Calculated properties

compound	space group	case	method	remark	result	measured
cubic perovskite MgKH$_{3}$	-	+1.5% (001) biaxial strain	DFT-r2SCAN	-	volume 12.9 Å³/atom	unstrained MgKH3 (Pm-3m): volume = 13.04 Å³/atom (diffraction)
AlBN$_{2}$	Pmmn, No. 59	under 6 GPa	DFT-PBEsol	-	calculated band gap 3.06 eV	-
Sr$_{3}$BaF$_{8}$	R-3m, No. 166	-0.5% (0001) biaxial strain	PET-MAD-S 1.6+D3(BJ) (machine-learned potential)	-	volume 16.8 Å³/atom	-
GeSSe	P3m1, No. 156	-	optB88-vdW	-	volume 22.0 Å³/atom	-
FeNiBi2O8	Imm2	-	PBE+U	-	largest spin moment on one atom 4.180 μB	-
L10 NiPt	P4/mmm	-	DFT-PBE	doubtful	net moment 0.53 μB/atom	NiPt (disordered, Fm-3m): saturation moment per atom = 0.25 μB (disordered, vibrating sample magnetometer)
HgCd$_{4}$Mg$_{3}$Se$_{8}$	Pm, No. 6	+1% (010) biaxial strain	revPBE+D3	-	volume 27.5 Å³/atom	-
KMgSb	P4/nmm	-3% biaxial strain in the (001) plane	DFT (LDA)	without LO-TO splitting	top optical phonon 285 cm-1	-
K3TeF	Pm-3m	-2.4% biaxial strain in the (001) plane	TASK	-	hole mass (harmonic mean over directions) 0.905 m_e	-
BaLiB$_{3}$S$_{6}$	Cc, No. 9	-	DFT (LDA)	-	calculated smallest direct gap 2.781 eV	-
SnSi$_{5}$C$_{3}$Ge$_{3}$	P3m1, No. 156	-	DFT-PBEsol	-	energy of formation 0.13 eV/atom	-
Ti$_{3}$TaS$_{8}$	P-3m1, No. 164	with the lattice vectors of TaTi$_{3}$Se$_{8}$	PBE+D3(BJ)	-	density of states within about 0.4 eV of the Fermi level 0.289 states/eV per atom	-